Calculated properties

- SnZrMg₂ [Fm-3m]: r2SCAN meta-GGA volume 21.9 Å³/atom
- ZnLa₃O₆ [Cmc2₁]: r2SCAN meta-GGA volume 15.9 Å³/atom
- scheelite-type W₂NdNaO₈ [I-4]: r2SCAN meta-GGA volume 13.4 Å³/atom
- cubic HfO2 [Fm-3m]: r2SCAN meta-GGA volume 10.8 Å³/atom; vs experiment: volume = 11.15 Å³/atom (diffraction)
- BaAl(BO3)F2 [P-62c]: r²SCANh volume 12.0 Å³/atom; vs experiment: BaAl(BO3)F2 (P63/m): volume = 12.12 Å³/atom (diffraction)
- 1T-HfS2 [P-3m1]: HSE06+D3 volume 21.2 Å³/atom
- Bi₄Ca₃ [Fdd2]: r2SCAN meta-GGA volume 32.2 Å³/atom
- Pb3GeO8 [Immm]: r2SCAN meta-GGA volume 12.8 Å³/atom